First-principles data

compound  space group  system  experimental value  theory  remark  result
BaAg2ZnSn  No. 44  -  -  r2SCAN+SOC  -  volume per atom 24.9 Å³/atom
Hf2ZrTiO8  No. 12  -  -  evGW0@r2SCAN  -  calculated VBM–CBM gap 4.70 eV
SiSe2  No. 72  -  -  LDA  -  reciprocal of the direction-averaged inverse hole effective mass 1.481 m0
LaCu5  No. 216  at the lattice parameters of LaAg5  unstrained LaCu5 (Haucke compound, P6/mmm): band gap = 0 eV (a metal, no gap)  r2SCAN+SOC  -  calculated VBM–CBM gap 0.00 eV
Ba5V5O14  No. 164  under biaxial strain of +1% in the (0001) plane  -  r²SCAN  -  density of states within about 0.4 eV of the Fermi energy 0.268 states/eV per atom; spin polarization near E_F 96.47 %; largest local magnetic moment (spin contribution) 2.031 μB
La3MnFeSb3O14  R-3m  -  -  r²SCAN  -  a-axis length 7.558 Å; c-axis length 17.72 Å; density 6.348 g/cm³; average nearest-neighbor distance 2.039 Å
ZrSnS2Te2  No. 164  -  -  PBEsol  -  reflectance at 589 nm 39.45 %; refractive index at 589 nm 3.764; absorption index k at 589 nm 1.473; refractive index at 193 nm 1.166; absorption index k at 193 nm 2.332
MgHf2Pt4Zn  No. 166  under uniaxial strain of +1.2% in the [0001] direction  -  r²SCAN  -  mean transverse normal strain -0.439 %
CdHgZnTe3  P3m1  -  -  r²SCAN  without LO-TO splitting  highest phonon wavenumber at q = 0 (without LO–TO splitting) 176 1/cm
AgCu4Sn  No. 216  -  -  SevenNet-l3i5 (machine-learned potential)  -  volume per atom 14.6 Å³/atom
Rb2GeBr2I2  No. 139  under biaxial strain of -1% in the (001) plane  -  LAK  -  reciprocal of the direction-averaged inverse hole effective mass 0.180 m0; strain energy 1.152 meV/atom; average of the two in-plane principal stresses (tension taken as positive) -0.452 GPa
Cs2AgCuBr6  I4/mmm  +3% biaxial strain in the (001) plane  -  vdW-DF-cx  -  strain energy 10.21 meV/atom; average of the two in-plane principal stresses (tension taken as positive) 1.666 GPa
C16H8S3  No. 19  -  volume = 11.37 Å³/atom (173 K, diffraction)  r2SCAN+rVV10  -  volume per atom 11.0 Å³/atom
MnPtPd2  No. 123  -  -  PBEsol+SOC  -  density of states within about 0.2 eV of the Fermi energy 0.984 states/eV per atom; largest local magnetic moment (spin contribution) 3.669 μB; maximum absolute local orbital moment 0.045 μB
C  Fd-3m  -  volume = 5.67 Å³/atom (323 K, diffraction)  PBEsol+SOC  -  volume per atom 5.6 Å³/atom
Ti2MoNi  No. 123  at the lattice parameters of Ti2MoPd  -  revTPSS  -  density of states within about 0.2 eV of the Fermi energy 0.972 states/eV per atom; mean Fermi velocity ⟨v_F⟩ 2.952 10⁵ m/s